DFT results

Ba3NbFe2O9 (P-3m1, #164), neutral Ba vacancy (V_Ba) (site 1 of 2), 30-atom supercell
functional: HSE12s
total magnetic moment per cell: 19.96 Bohr magnetons
largest single-site spin moment (m_max): 4.223 Bohr magnetons

TaTi2O6 (P42/mnm, #136), (001)-oriented surface, 4.5 Å slab
functional: r2SCAN+D3(BJ)-ATM
theoretical VBM–CBM gap: 1.0 eV

Hg5Zn2Te7 (F222, #22), substitutional Al on the Hg site (Al_Hg) (site 1 of 3), 1/10 substitution
functional: r2SCAN meta-GGA
remark: doubtful
ΔE_sub: -0.2 eV

GaB4P4Sb (Imm2, #44), neutral B vacancy (V_B) (site 2 of 4), pure-element reservoirs, 50-atom supercell
functional: r2SCAN meta-GGA
E_form: 0.9 eV

Pt7Ni5 (P2/m, #10), neutral Ni vacancy (V_Ni) (next to 5 Ni and 7 Pt), 24-atom supercell
functional: r2SCAN meta-GGA
average nearest-neighbor outward relaxation at the defect site: -0.019 Å
largest displacement of a host atom: 0.081 Å

ordered CdSe0.5Te0.5 (I-42d, #122), (110)-oriented surface, 6.7 Å slab
functional: TASK
electron affinity: 3.1 eV

Zr2Si (I4/mmm), (100) surface, 7.7 Å film
functional: PET-MAD-S 1.6 (machine-learned potential)
surface energy γ: 1.9 J m-2

HgGa2Po4 (I-42m)
functional: DFT (PBEsol)
bulk modulus B_0: 33 GPa

In6AlSb7 (Imm2, #44), neutral Sb vacancy (V_Sb) (site 1 of 4), pure-element reservoirs, 28-atom supercell
functional: HSE06 hybrid DFT
remark: doubtful: it includes the strain energy of another functional's geometry
E_form: 2.8 eV

calcium hexafluorotitanate (CaTiF6) (C2/m, #12), substitutional Lu on the Ca site (Lu_Ca), 1/4 substitution
functional: r2SCAN+rVV10
total magnetic moment per cell: 1 Bohr magnetons
largest single-site spin moment (m_max): 0.331 Bohr magnetons

TaFeRhZn (F-43m), (110) surface, 10.6 Å film
functional: r2SCAN meta-GGA
average nearest-neighbor distance ⟨d_NN⟩: 2.553 Å
extent of the slab's atomic coordinates along the surface normal: 8.912 Å
smallest interatomic separation: 2.476 Å

AuCd-type NbPt
functional: GAM
density of states within about 0.2 eV of the Fermi energy: 0.887 states/eV per atom
average band velocity magnitude at E_F: 3.812 10⁵ m/s

Rb2TaCl6 (Fm-3m, #225)
functional: r2SCAN meta-GGA
a-axis lattice constant: 10.04 Å
ρ: 3.708 g/cm^3
average nearest-neighbor distance ⟨d_NN⟩: 2.661 Å
smallest interatomic separation: 2.407 Å
experimental value: a = 10.069 Å (cubic K2PtCl6-type, 300 K, powder XRD)

ordered Hf0.5Ti0.5Se1.5Te0.5 (Pm, #6), 2D sheet, layer number N = 1
functional: rVV10
energy of cleavage: 0.4 J m-2

CrMn5Fe2 (I4/mmm, #139), neutral Fe on the Mn site (Fe_Mn) (next to 4 Fe and 8 Mn), pure-element reservoirs, 32-atom supercell
functional: r2SCAN meta-GGA
remark: doubtful: the cell may not be fully relaxed
E_form: -0.3 eV

CoNi2 (I41/amd, #141)
functional: PBEsol+DMFT
theoretical VBM–CBM gap: 0.0 eV

NiHfP2 (P4/nmm)
functional: DFT (PBEsol)
remark: doubtful: the average over energy may be far from the value at the Fermi level itself, and can even change the other way
density of states within about 0.4 eV of the Fermi energy: 0.498 states/eV per atom

RhGeO4 (Cmmm, #65), (100)-oriented surface, 12.6 Å slab
functional: WC
density of states within about 0.2 eV of the Fermi energy: 0.532 states/eV per atom

Cs2MnBr6 (Fm-3m, #225), (111)-oriented surface, 12.2 Å slab
functional: TASK
electron affinity: 5.7 eV

Ag7Cu (P4/mmm, #123), (110)-oriented surface, 10.1 Å slab
functional: HSE06 hybrid DFT
theoretical VBM–CBM gap: 0.0 eV

HfTi4MoN6 (C2/m, #12), (110)-oriented surface, 8.6 Å slab
functional: HSE06 hybrid DFT
density of states within about 0.2 eV of the Fermi energy: 0.309 states/eV per atom

Au5Ag6Cu (Immm, #71), (001)-oriented surface, 12.0 Å slab
functional: DFT (PBEsol)
surface energy γ: 1.1 J m-2

scheelite-type yttrium orthovanadate, substitutional Bi on the Y site (Bi_Y), 1/4 substitution
functional: DD-RSH-CAM
theoretical largest eigenvalue gap in the neighborhood of the Fermi level: 5.174 eV
theoretical energy separation between the highest filled and lowest empty states: 5.174 eV
experimental value: undoped YVO4 (I41/amd): band gap = 3.7 eV (phosphor host, Eu activated)

delafossite PdCoO2, substitutional Au on the Co site (Au_Co), 1/7 substitution
functional: TASK
density of states within about 0.4 eV of the Fermi energy: 0.381 states/eV per atom

europium(II) hydride (EuH2) (Pnma, #62), (001)-oriented surface, 13.8 Å slab
functional: HSE06 hybrid DFT
theoretical VBM–CBM gap: 1.5 eV
experimental value: bulk EuH2 (Pnma): band gap = 1.85 eV (optical absorption)

Y2C (P-3m1), (11-20) surface, 3.5 Å film
functional: MACE-MPA-0 (machine-learned potential)
surface energy γ: 0.8 J m-2

ordered Hg0.2Zn0.8S0.6Se0.4 (Imm2, #44)
functional: r2SCAN meta-GGA
cell volume per atom: 22 Å³ per atom

Pt8Al (I4/mmm, #139), (100)-oriented surface, 12.4 Å slab
functional: r2SCAN meta-GGA
surface energy γ: 2.2 J m-2

Sc2CoSiGe (C2/m, #12)
functional: DFT (PBEsol)
density of states within about 0.4 eV of the Fermi energy: 0.653 states/eV per atom

Ta5Ru (Cmmm, #65), (010)-oriented surface, 13.7 Å slab
functional: WC
remark: doubtful: it includes the strain energy of another functional's geometry
surface energy γ: 2.9 J m-2

SrPtCuAl5 (Imm2), (010) surface, 10.9 Å film
functional: BEEF-vdW
vacuum work function: 4.1 eV

FeCoPt (P-6m2, #187), (11-20)-oriented surface, 8.2 Å slab
functional: AM05
magnetic moment per atom: 1.7 μB/atom